Calculated properties

ordered In1.5Al0.5O3 (P-6m2, hexagonal), (11-20)-oriented surface, 5.1 Å thick layer
functional: r²SCAN+rVV10
calculated smallest direct gap: 1.566 eV

BaSrCdPBi (Cmc21, orthorhombic), (1 1 0)-oriented surface, 13.3 Å thick layer
functional: DFT-HSE06
calculated smallest direct gap: 0.946 eV

Zr4SnSe10 (C2/m, monoclinic), nanosheet, thickness of 2 layers
functional: HSE12s
calculated smallest direct gap: 1.286 eV

MgHg2Se3 (Imm2, orthorhombic), (0 1 0)-oriented surface, 12.9 Å thick layer
functional: DFT (LDA)
calculated smallest direct gap: 0.737 eV

AuCuF6 (R-3, rhombohedral), (11-20)-oriented surface, 10.6 Å thick layer
functional: DFT-HSE06
remark: doubtful
calculated smallest direct gap: 1.008 eV

AuAsTe (Pca21, orthorhombic), nanosheet, 1 ML
functional: HISS
calculated smallest direct gap: 1.335 eV

rhombohedral BaBiO3 (R-3, rhombohedral), (10-10)-oriented surface, 7.1 Å thick layer
functional: r²SCAN+SOC
calculated smallest direct gap: 1.450 eV

BiRhO3 (Pnma, orthorhombic), (0 0 1)-oriented surface, 8.0 Å thick layer
functional: DFT-HSE06
calculated smallest direct gap: 1.392 eV

YBiSe (P4/nmm, tetragonal), (1 0 0)-oriented surface, 4.2 Å thick layer
functional: AM05
calculated smallest direct gap: 0.998 eV

GaAl2PSb2 (Cm, monoclinic), (0 1 0)-oriented surface, 4.2 Å thick layer
functional: HSEsol
calculated smallest direct gap: 2.229 eV

MgAg2GeS4 (I-4, tetragonal), (1 0 0)-oriented surface, 14.1 Å thick layer
functional: r²SCAN+rVV10
calculated smallest direct gap: 1.778 eV

ScTaCo2Bi2 (Pmn21, orthorhombic), (1 0 0)-oriented surface, 6.4 Å thick layer
functional: r²SCAN+rVV10
remark: doubtful: the gap is so narrow that the bands may be crossed or inverted
calculated smallest direct gap: 0.081 eV

B2S2O9 (C2, monoclinic), nanosheet, 1 ML
functional: HSE06+D3
calculated smallest direct gap: 9.540 eV

Ga2AsSb (I-42d), (110) surface, 8.4 Å film
functional: DFT-HSE06
calculated smallest direct gap: 1.690 eV
experimental value: bulk GaAs0.5Sb0.5 (alloy, F-43m): band gap 0.81 eV

K2NaSbO4 (I-4, tetragonal), (1 0 0)-oriented surface, 15.3 Å thick layer
functional: DFT-HSE06
calculated smallest direct gap: 4.178 eV

ordered Ga0.4Al0.6P (R3m, rhombohedral), (11-20)-oriented surface, 3.9 Å thick layer
functional: HSEsol
calculated smallest direct gap: 2.968 eV

ordered In0.2Ga0.8As0.8Sb0.2 (Imm2, orthorhombic), (1 0 0)-oriented surface, 8.3 Å thick layer
functional: DFT-HSE06
calculated smallest direct gap: 1.342 eV

BiSeBr (P63mc, hexagonal), nanosheet, thickness of 3 layers
functional: HSE12
calculated smallest direct gap: 1.940 eV
experimental value: BiSeBr (Pnma): smallest direct gap 1.54 eV (film, room-temperature photoluminescence peak)

hexagonal LaH3O3, (0001)-oriented surface, 7.6 Å thick layer
functional: BLYP
calculated smallest direct gap: 4.543 eV

ordered Hf0.5Zr0.5S1.5Te0.5 (Pm, monoclinic), nanosheet, thickness of 2 layers
functional: TM
remark: doubtful: the gap is so narrow that the bands may be crossed or inverted
calculated smallest direct gap: 0.133 eV

Lu2MoO6 (I-42m), (101) surface, 11.6 Å film
functional: DFT-HSE06
calculated smallest direct gap: 4.784 eV

Ge6SiC (R3m, rhombohedral), (11-20)-oriented surface, 9.5 Å thick layer
functional: HISS
calculated smallest direct gap: 0.576 eV

BaSr2O3 (Immm, orthorhombic), (1 0 0)-oriented surface, 7.4 Å thick layer
functional: DFT-HSE06
calculated smallest direct gap: 2.834 eV

AlNbO4 (P2/c), (001) surface, 4.9 Å film
functional: DFT-HSE06
calculated smallest direct gap: 4.181 eV